Calculated properties

r2SCAN+U run on NiVO4 [C2/m] finished: volume = 11.1 Å³ per atom
HSE06 hybrid DFT run on In3O3N [#166] finished: volume = 13.6 Å³ per atom
r2SCAN meta-GGA run on Y3Rh7As4 [C2/m] finished: volume = 16.8 Å³ per atom
r2SCAN+U run on LaFe3(BO3)4 [R32] finished: volume = 10.3 Å³ per atom [measured: volume = 10.09 Å³/atom (diffraction)]
r2SCAN+rVV10 run on Hg7Cd4MoTe8S4 [#1] finished: volume = 31.0 Å³ per atom
r2SCAN+rVV10 run on Cu2ZnSnSe2S2 [#42] finished: volume = 21.1 Å³ per atom
r2SCAN+rVV10 run on Hg8Cd15TcSe16S8 [P1] finished: volume = 27.4 Å³ per atom
r2SCANh run on pyrochlore lutetium stannate finished: volume = 12.3 Å³ per atom
r2SCANh run on Ba7MgNb16O48 [#42] finished: volume = 13.9 Å³ per atom
r2SCAN meta-GGA run on EuY [#164] finished: volume = 36.9 Å³ per atom
r2SCAN meta-GGA run on NiIrGe2 [#11] finished: volume = 14.7 Å³ per atom
r2SCAN meta-GGA run on CaIrO3 (calcium iridate) [#63] finished: volume = 11.3 Å³ per atom [measured: volume = 11.29 Å³/atom (2 K, diffraction)]
r2SCAN meta-GGA run on Sr2CuSn3 [#69] finished: volume = 29.7 Å³ per atom
r2SCAN meta-GGA run on AgNb2Se4 [#156] finished: volume = 21.9 Å³ per atom
r2SCAN+rVV10 run on rock salt thallium monochloride [#225] finished: volume = 32.2 Å³ per atom [measured: TlCl (Pm-3m): volume = 29.68 Å³/atom (diffraction)]
r2SCAN meta-GGA run on Lu4SnN3 [#194] finished: volume = 16.0 Å³ per atom
DFT (PBEsol) run on Pt3Bi4Te2 [P31m] finished: volume = 25.9 Å³ per atom
r2SCAN+rVV10 run on Ta6W5Rh [#71] finished: volume = 16.5 Å³ per atom
r2SCAN+rVV10 run on Ba2MgTeO6 [#225] finished: volume = 13.3 Å³ per atom
r2SCAN meta-GGA run on HfTi2Mn [#71] finished: volume = 16.4 Å³ per atom
r2SCAN+rVV10 run on MgZnGe [#129] finished: volume = 17.8 Å³ per atom
r2SCANh run on Ag16Ga16Te7SeS24 [#5] finished: volume = 23.3 Å³ per atom
r2SCAN meta-GGA run on K2PtTe2 [#71] finished: volume = 32.6 Å³ per atom
r2SCAN meta-GGA run on MnFe4Ga [P-1] finished: volume = 12.5 Å³ per atom